{"formula": "EuCdGeSe4", "sg": "Ama2", "xc": "PBE", "energy of formation [eV/atom]": -0.88}
{"formula": "LiEuPSe4", "sg": "Ama2", "xc": "PBE", "energy of formation [eV/atom]": -0.91}
{"formula": "HgIn2Se4", "sg": "I-4", "xc": "r²SCAN0", "energy of formation [eV/atom]": -0.69}
{"formula": "Hg3AsS4Cl", "sg": "P6_3mc", "xc": "revPBE", "remark": "it relaxed far from the starting structure", "energy of formation [eV/atom]": -0.16}
{"formula": "half-Heusler SnPtHf", "xc": "SCAN", "energy of formation [eV/atom]": -1.24}
{"formula": "AlYO3", "sg": "Pnma", "xc": "rev-vdW-DF2", "energy of formation [eV/atom]": -3.55, "experimental value": "formation enthalpy -3.7589 eV/atom (perovskite, 298 K)"}
{"formula": "W2Na2O7", "sg": "Cmce", "xc": "r2SCAN", "energy of formation [eV/atom]": -2.34, "experimental value": "formation enthalpy -574.8 kcal/mol (298 K)"}
{"formula": "cubic spinel In2CdO4", "xc": "PBEsol", "energy of formation [eV/atom]": -1.50}
{"formula": "rock-salt LaSb", "sg": "Fm-3m", "xc": "PBE+D3", "energy of formation [eV/atom]": -1.26, "experimental value": "formation enthalpy -261.1 kJ/mol (300 K, direct-reaction isoperibol calorimetry)"}
{"formula": "YCsTe3O8", "sg": "R-3", "xc": "HSEsol", "energy of formation [eV/atom]": -1.75}
{"formula": "wolframite-type NbInO4", "xc": "vdW-DF-cx", "energy of formation [eV/atom]": -2.35}
{"formula": "tetragonal KO2", "xc": "MS2", "energy of formation [eV/atom]": -0.92, "experimental value": "formation enthalpy -284.6 kJ/mol (298 K)"}
{"formula": "Nb2C", "sg": "Pnma", "xc": "BEEF-vdW, with its ensemble's spread", "energy of formation [eV/atom]": -0.50, "experimental value": "Nb2C (β): formation enthalpy -195 kJ/mol (298.15 K)"}
{"formula": "Gd2O3", "sg": "Ia-3", "xc": "HSE06", "energy of formation [eV/atom]": -3.56, "experimental value": "formation enthalpy -1817 kJ/mol, or -3.766 eV/atom"}
{"formula": "CsCl-type AlPd", "xc": "vdW-DF2", "energy of formation [eV/atom]": -0.76, "experimental value": "AlPd (phase not stated): formation enthalpy -39 kcal/mol, or -0.846 eV/atom (298 K)"}
{"formula": "cubic perovskite ZrCaO3", "xc": "rev-vdW-DF2", "energy of formation [eV/atom]": -3.31, "experimental value": "ZrCaO3 (Pnma): formation enthalpy -1766.9 kJ/mol (298 K)"}